Experimentally, MgCuAs (P4/nmm) has a volume of 16.31 Å³/atom (diffraction). r²SCAN+D3(BJ) predicts that trigonal MgCuAs (P3m1) has a volume of 18 Å³ per atom. r²SCAN gives orthorhombic Mg$_2$Cd$_2$SeTe$_3$ (Amm2) (remark: doubtful) a volume of 33 Å³ per atom. MACE-MPA-0+D3(BJ) (machine-learned potential) gives Al2Si2O7 (C2/m) a volume of 10 Å³ per atom. r²SCAN+rVV10 gives orthorhombic Y$_4$ZnGa$_3$ (Imm2) a volume of 24 Å³ per atom. PBEsol predicts that trigonal Ge$_2$Si (P$\bar{3}$m1) has a volume of 22 Å³ per atom. PBE0 predicts that monoclinic Zr$_4$Pt$_4$SnGeSi$_2$ (Pm) has a volume of 20 Å³ per atom. In experiments on Au3Cu (Pm-3m), the volume is 15.58 Å³/atom (diffraction). r²SCAN predicts that L12 Au$_3$Cu has a volume of 16 Å³ per atom. SevenNet-0 (machine-learned potential) gives Sc3RhGaAl2Sn2 (Amm2) a volume of 20 Å³ per atom. r²SCAN gives Ta3Mo13 (Pm-3m) a volume of 16 Å³ per atom. rev-vdW-DF2 predicts that rhombohedral Ti$_3$S$_2$SeTe$_3$ (R3) has a volume of 23 Å³ per atom. r²SCAN gives monoclinic Cs$_2$BaZnCdS$_4$ (Cm) a volume of 31 Å³ per atom. PBEsol predicts that CuAgAu2Ga4O8 (C2/m) has a volume of 12 Å³ per atom. rVV10 predicts that rhombohedral HfSn$_2$Se$_6$ (R$\bar{3}$) (remark: doubtful: it relaxed to a cell whose proportions differ from the given one's by over 8%) has a volume of 27 Å³ per atom. r²SCAN gives monoclinic B$_2$Al$_8$P$_2$SbAs$_7$ (Pm) a volume of 21 Å³ per atom. HISS predicts that tetragonal SrCaZnN$_2$ (I4mm) has a volume of 17 Å³ per atom. PBEsol gives orthorhombic Zn$_5$Se$_2$Te$_3$ (Imm2) a volume of 25 Å³ per atom. PET-OMat-S+D3(BJ) (machine-learned potential) predicts that monoclinic Cs$_2$Rb$_2$AgAuP$_2$ (C2) has a volume of 32 Å³ per atom. When Y2C (R-3m) is measured, the volume is 22.71 Å³/atom (diffraction). PET-OMAD-S (machine-learned potential) predicts that anti-CdCl2-type Y$_2$C has a volume of 22 Å³ per atom. In the lab, ZrBi (Cmcm) shows a volume of 24.80 Å³/atom (293 K, diffraction). PBEsol gives cubic ZrBi (P2$_1$3) a volume of 24 Å³ per atom. PBEsol predicts that BaGa2Al4 (Cmmm) has a volume of 21 Å³ per atom. MACE-MPA-0 (machine-learned potential) predicts that cubic CsRbV$_2$N$_4$ (F$\bar{4}$3m) has a volume of 18 Å³ per atom. r²SCAN gives trigonal ZrCo$_2$P$_2$ (P$\bar{3}$m1) a volume of 14 Å³ per atom. PBEsol gives K3Ag2AuAs2 (C2/m) a volume of 27 Å³ per atom. HSE06 predicts that monoclinic Pd$_2$Pt$_3$Te (C2/m) has a volume of 16 Å³ per atom. HSEsol predicts that Ni2Rh2Pd (Immm) has a volume of 13 Å³ per atom. SevenNet-0 (machine-learned potential) predicts that V5Se4 (I4/m) has a volume of 16 Å³ per atom. Measurements on ScPd2Sn (Fm-3m) find a volume of 17.19 Å³/atom (diffraction). PBEsol predicts that hexagonal ScPd$_2$Sn (P6$_3$/mmc) has a volume of 18 Å³ per atom. HSE06 gives δ-Al$_3$Ni$_2$ a volume of 14 Å³ per atom. MACE-MPA-0 (machine-learned potential) predicts that MnP-type MoAs has a volume of 16 Å³ per atom. r²SCAN predicts that orthorhombic CsNaPtAs$_2$ (Cmcm) has a volume of 28 Å³ per atom. r²SCAN+rVV10 predicts that orthorhombic HfTi$_3$Si$_4$ (Pmc2$_1$) has a volume of 15 Å³ per atom. PBEsol gives monoclinic Na$_2$AlScTe$_4$ (P2/m) a volume of 27 Å³ per atom.